{"formula": "Zn4TlAs3", "sg": "P4/mmm", "xc": "r2SCAN+rVV10", "cell volume per atom [Å³/atom]": 21}
{"formula": "hexagonal phosphorus pentafluoride", "sg": "P63/mmc", "xc": "HSE06", "calculated min. direct gap [eV]": 10.08}
{"formula": "orthorhombic BS3Y", "sg": "Pna21", "xc": "G0W0 with the Bethe-Salpeter equation (from r2SCAN)", "lowest direct excitonic transition energy from G₀W₀ and the Bethe–Salpeter equation [eV]": 3.27, "calculated E_b of the optical-gap exciton [eV]": 0.52}
{"formula": "rhombohedral chromium triiodide", "xc": "r2SCAN+rVV10 fit to orders, Monte Carlo", "Curie temperature from exchange parameters fitted to energies of magnetic configurations [K]": 80, "observed": "CrI3 (phase not stated): Curie temperature = 45 K (two-dimensional crystal)"}
{"formula": "cubic GeNi2Zn", "sg": "Fm-3m", "xc": "r²SCAN", "rigidity modulus [GPa]": 42, "Young's modulus (Y) [GPa]": 117}
{"formula": "tetragonal Hg2Se4Sn", "sg": "I-4", "xc": "HSE06", "calculated min. direct gap [eV]": 1.01, "calculated band gap including spin-orbit coupling [eV]": 0.87}
{"formula": "tetragonal Ni4TaTi", "sg": "P4/mmm", "xc": "r²SCAN", "formation enthalpy [eV/atom]": -0.4}
{"formula": "orthorhombic CuK4NiS4", "sg": "I222", "xc": "r²SCAN", "density [g/cm^3]": 2.68, "energy above the lowest-energy combination of other phases [meV atom⁻¹]": 20, "crystal binding energy relative to isolated atoms [eV/atom]": 3.36}
{"formula": "double perovskite barium nickel tungstate", "xc": "PBEsol+DMFT at 600 K, paramagnetic", "max. local √⟨m_z²⟩ (DMFT) [μ_B]": 1.92, "largest persistent on-site moment along one axis in the paramagnetic DMFT solution [μ_B]": 1.9, "PM-phase electronic gap within DMFT [eV]": 3.0, "observed": "band gap = 3.2 eV (powder, UV-visible diffuse reflectance)"}
{"formula": "U3Rh3Sb4", "sg": "I-43d", "xc": "PBE", "formation enthalpy [eV/atom]": -0.5}
{"formula": "CuCrVO5", "sg": "C2/c", "xc": "a study of an altermagnet's splitting in HSE06 (with r2SCAN's k-mesh correction)", "remark": "from a coarse k-mesh", "mean altermagnetic spin-splitting energy calculated with the HSE06 hybrid functional [eV]": 0.073}
{"formula": "Na2TeI6", "sg": "P-31m", "xc": "HSE06", "calculated VBM–CBM gap [eV]": 2.5}
{"formula": "Mn16O31", "sg": "Fmm2", "xc": "r2SCAN+U", "formation enthalpy [eV/atom]": -1.8}
{"formula": "tetragonal CuMn6Ru2", "sg": "I4/mmm", "xc": "r²SCAN", "formation enthalpy [eV/atom]": -0.1}
{"formula": "cubic BiIPt", "sg": "F-43m", "xc": "r2SCAN+rVV10", "density [g/cm^3]": 9.26, "energy above the lowest-energy combination of other phases [meV atom⁻¹]": 72, "crystal binding energy relative to isolated atoms [eV/atom]": 3.65}
{"formula": "orthorhombic barium hexafluorohafnate", "sg": "Cmme", "xc": "r²SCAN", "cell volume per atom [Å³/atom]": 15}
{"formula": "triclinic Mg2P2O7·2H2O", "sg": "P1", "xc": "r²SCAN", "formation enthalpy [eV/atom]": -2.1}
{"formula": "trigonal Ac3AsBi2", "sg": "P-3m1", "xc": "r²SCAN", "density [g/cm^3]": 8.47, "energy above the lowest-energy combination of other phases [meV atom⁻¹]": 23, "crystal binding energy relative to isolated atoms [eV/atom]": 4.44, "total DOS at the Fermi energy [per eV per atom]": 0.027}
{"formula": "rhombohedral AuCsTe", "sg": "R-3c", "xc": "r2SCAN+rVV10", "density [g/cm^3]": 6.50, "energy above the lowest-energy combination of other phases [meV atom⁻¹]": 41, "crystal binding energy relative to isolated atoms [eV/atom]": 3.12}
{"formula": "monoclinic AgNiO6Se2", "sg": "P21/c", "xc": "r²SCAN", "maximum on-site magnetic moment [μ_B]": 1.53, "saturation magnetisation μ_0M_s [T]": 0.10, "E(lowest non-FM order) − E(FM) [meV per magnetic atom]": 23}
{"formula": "ReCo3B2", "sg": "P6/mmm", "xc": "PBE", "rigidity modulus [GPa]": 144, "Young's modulus (Y) [GPa]": 372}
{"formula": "tetragonal F6Li2RbY", "sg": "P4/n", "xc": "PBE", "density [g/cm^3]": 3.63, "energy above the lowest-energy combination of other phases [meV atom⁻¹]": 128, "crystal binding energy relative to isolated atoms [eV/atom]": 4.78}
{"formula": "orthorhombic Cl4KLiZn", "sg": "I222", "xc": "r2SCANh", "formation enthalpy [eV/atom]": -1.9}
{"formula": "MnTa2O6", "sg": "P-31m", "xc": "r2SCAN+U", "cell volume per atom [Å³/atom]": 12, "observed": "MnTa2O6 (Pbcn): volume = 11.71 Å³/atom (diffraction)"}